First-principles data

rhombohedral Cd4PbTe5 (R-3m)
functional: LDA
remark: doubtful: it includes the strain energy of another functional's geometry
formation energy: -0.27 eV per atom

VCu3 (P63/mmc)
functional: rev-vdW-DF2
remark: not the ground state; doubtful: it includes the strain energy of another functional's geometry
formation energy: 0.21 eV per atom

Ir5Al6 (Immm)
functional: MACE-MPA-0 (machine-learned potential)
formation energy: -0.91 eV per atom

triclinic BaO5SrY2 (P-1), P-1 site ordering, fraction of unlike pairs = 100%
functional: r²SCAN
formation energy: -3.44 eV per atom

orthorhombic CrPt5 (Cmmm)
functional: PBEsol
formation energy: -0.17 eV per atom

trigonal Pt2Si3 (P-3m1)
functional: r²SCAN
formation energy: -0.29 eV per atom

trigonal C9Si7 (P3m1)
functional: SevenNet-l3i5 (machine-learned potential)
formation energy: 0.43 eV per atom

tetragonal Al2CaS2Se2 (P-4)
functional: HSE06
formation energy: -1.41 eV per atom

monoclinic LaNa2Te4Y (P2/m)
functional: PBEsol
formation energy: -1.33 eV per atom

1T-PdSe2
functional: r2SCAN+rVV10
formation energy: -0.33 eV per atom

tetragonal CoCuTi2 (I4/mmm)
functional: PBEsol
formation energy: -0.13 eV per atom

tetragonal Cu4Ti3 (I4/mmm)
functional: BEEF-vdW
formation energy: -0.11 eV per atom
experiment: formation enthalpy -68 kJ/mol (calorimetry)

CsK2MnO4 (I-42m)
functional: r²SCAN
formation energy: -1.88 eV per atom

orthorhombic AgCd2GaO4 (Aem2)
functional: r²SCAN
formation energy: -1.24 eV per atom

monoclinic La2LuO6Y (Pm)
functional: r²SCAN
remark: doubtful: it includes the strain energy of another functional's geometry
formation energy: -3.78 eV per atom

orthorhombic GeTaW2 (Ama2)
functional: N12
formation energy: -0.11 eV per atom

ZrHf2Se4Te2 (P3m1)
functional: SevenNet-l3i5 (machine-learned potential)
remark: doubtful: it includes the strain energy of another functional's geometry
formation energy: -1.17 eV per atom

monoclinic LaSn2Zn (P2_1/m)
functional: SOGGA
remark: doubtful: it includes the strain energy of another functional's geometry
formation energy: -0.52 eV per atom

rhombohedral Lu6MoO12 (R-3)
functional: PBEsol
formation energy: -3.34 eV per atom

monoclinic HgPb2Sn2Te5 (Cm)
functional: PET-OMat-S (machine-learned potential)
formation energy: -0.28 eV per atom

Mg2RhCuO6 (R3)
functional: PBEsol
formation energy: -1.43 eV per atom

trigonal CGaMoRe (P-3m1)
functional: LDA
remark: doubtful: it includes the strain energy of another functional's geometry
formation energy: 0.07 eV per atom

trigonal CoCrO6Tl (P312)
functional: r²SCAN
formation energy: -1.24 eV per atom

anatase HfO2 (I4_1/amd)
functional: r²SCAN
formation energy: -3.90 eV per atom
experiment: HfO2 (monoclinic, P21/c): formation enthalpy -1144 kJ/mol

orthorhombic C2Hf2NNb (Imm2)
functional: PET-MAD-S 1.6 (machine-learned potential)
formation energy: -1.27 eV per atom

orthorhombic HfSi4Ti3 (Pmmm)
functional: LDA
remark: doubtful: it includes the strain energy of another functional's geometry
formation energy: -0.57 eV per atom

tetragonal S2SeZn3 (P-4m2)
functional: MACE-MPA-0 (machine-learned potential)
formation energy: -0.78 eV per atom

rhombohedral Hf2NiPtSi2 (R3m)
functional: RPA@r2SCAN
formation energy: -0.84 eV per atom

NbWMo2Rh2 (Imm2)
functional: HSE06
formation energy: 0.02 eV per atom

Cu2GeTe3 (Cm)
functional: PBEsol
formation energy: -0.02 eV per atom
experiment: Cu2GeTe3 (phase not stated): formation enthalpy -92 kJ/mol (298 K, EMF)

rhombohedral CaI6InPbTl (R3)
functional: HSE06
formation energy: -1.06 eV per atom

hexagonal AsBaCs (P-62m)
functional: SevenNet-0 (machine-learned potential)
formation energy: -0.57 eV per atom